Ge3Si6C [No. 44], Si_Ge^{0} (site 1 of 3), 50-atom cell, from the pure elements
functional: DFT-LDA
remark: doubtful: it includes the strain energy of another functional's geometry
formation energy E_f: -0.06 eV

Sr2AlO4 [I4/mmm], (001) surface, 6.2 Å film
functional: HISS
theoretical bandgap: 0.00 eV

Sc4CNO2 [No. 139]
functional: GGA-PBEsol
density of states within about 0.4 eV of the Fermi energy: 0.201 states/eV per atom

Rh2In9 [P21/c], Co substituting for Rh, 1 in 8
functional: HSE06 hybrid DFT
energy of substitution: 2.41 eV

RbLiRhF6(11-20) surface [No. 149], 7.9 Å film
functional: GGA-PBEsol
E_surf: 0.75 J m-2

Y3Pd12In [No. 123], Sc_Y (site 2 of 2), 1 in 6
functional: GGA-PBEsol
density of states within about 0.4 eV of the Fermi energy: 0.657 states/eV per atom

Ta2Ru3In [No. 123], Vac_In^{0}, 24-atom cell
functional: HSE06 hybrid DFT
density of states within about 0.4 eV of the Fermi energy: 0.479 states/eV per atom

W2MoSe2Te4 [P-6m2], neutral Se-on-Te antisite (site 1 of 2), 36-atom cell, from the pure elements
functional: DFT-LDA
remark: doubtful: it includes the strain energy of another functional's geometry
formation energy E_f: -0.64 eV

LaSn(001) surface [No. 63], 8.8 Å film
functional: GGA-PBEsol
work function: 3.12 eV

PtV2Te6 [C2/m]
functional: r²SCAN+D3(BJ)
magnetic moment: 0.36 μB per atom

CdHg2S3 [Cc], Br substituting for S (site 3 of 3), 1 in 18
functional: r²SCAN+D3(BJ)
energy of substitution: 0.05 eV

BaCu2P4(010) surface [No. 70], 5.0 Å film
functional: HSE12s
CBM depth below vacuum: 3.46 eV

Sn3Ge4C [P3m1], neutral C vacancy, 32-atom cell
functional: r2SCAN meta-GGA
largest displacement of a host atom: 1.334 Å

GaB7In4P8As4 [No. 42]
functional: PET-OMat-S (machine-learned potential)
bulk modulus B: 98 GPa

MgCo2As2 [No. 69]
functional: GGA-PBEsol
theoretical bandgap: 0.00 eV

Pt5Cu6Zn(001) surface [No. 71], 5.7 Å film
functional: vdW-DF3-opt2
remark: doubtful: it includes the strain energy of another functional's geometry
E_surf: 2.05 J m-2

L12 VPt3
functional: PBEsol+DMFT
largest paramagnetic-state d-shell local moment at long times: 1.308 μ_B
maximum equal-time d-shell moment: 2.195 μ_B

Ag4Zn5(100) surface [No. 139], 4.1 Å film
functional: HSE06 hybrid DFT
remark: doubtful: it includes the strain energy of another functional's geometry
E_surf: 0.97 J m-2

TeSe2, neutral Se vacancy in a sheet, 36-atom cell
functional: HSE06 hybrid DFT
remark: doubtful: the cells may differ in a second way, such as a distortion that only some of them made, so their differences needn't come from the stated change
CBM depth below vacuum: 4.48 eV

Y2Sc3SiTe5 [No. 12]
functional: HSE06 hybrid DFT
theoretical bandgap: 0.00 eV

Ni2Si, (100) film, about 8 Å thick
functional: SCAN+rVV10
work function: 4.91 eV

Sn2BiSb3Te8 [R3m]
functional: rVV10
formation energy: -0.19 eV/atom

Nb5Ga3(101) surface [No. 140], 6.8 Å film
functional: PET-OMAD-S (machine-learned potential)
E_surf: 2.16 J m-2

ordered W0.25Mo0.75SeTe [No. 8], 2D sheet, 3 layers
functional: HSEsol
remark: doubtful
ionization potential (IP): 5.91 eV

TiRh2Ni [P4/mmm], Fe substituting for Ni, 1 in 8
functional: GGA-PBEsol
remark: doubtful
net spin magnetic moment per cell: 1.224 μ_B

Ca2SiS4 [Fddd], Ag substituting for Ca, 1 in 8
functional: GGA-PBEsol
net spin magnetic moment per cell: 1 μ_B
highest spin moment of any atom: 0.219 μ_B

SrPdSi3(100) surface [No. 107], 6.4 Å film
functional: HSEsol
remark: doubtful: it includes the strain energy of another functional's geometry
E_surf: 1.04 J m-2

RbLiPdF6(11-20) surface [No. 149], 7.9 Å film
functional: r2SCAN meta-GGA
ionization potential (IP): 7.69 eV

GdScO3 (gadolinium scandate) [No. 11]
functional: rigid-ion Morse (force field)
G_VRH: 46.64 GPa
VRH Young's modulus: 118.0 GPa
Poisson's ratio from the Hill-averaged bulk and shear moduli: 0.265
isotropic aggregate VP: 5.007 km/s
isotropic aggregate VS: 2.832 km/s
Debye temperature ΘD from the average sound velocity: 386.4 K
experimental value: GdScO3 (Pnma): longitudinal speed of sound 6.567 km/s, transverse speed of sound 3.55 km/s (averaged as for a polycrystal, from the elastic constants)

Y2Lu2As2SbBi [No. 10]
functional: PET-OMat-S (machine-learned potential)
average volume per atom: 26.9 A^3/atom

RuOsTe4(110) surface [No. 10], 12.8 Å film
functional: r2SCAN meta-GGA
theoretical direct gap Eg,dir: 0.583 eV

Zr3NbC4 [No. 65], B_C (next to 2 Nb and 4 Zr), 6.25% B
functional: GGA-PBEsol
density of states within about 0.4 eV of the Fermi energy: 0.241 states/eV per atom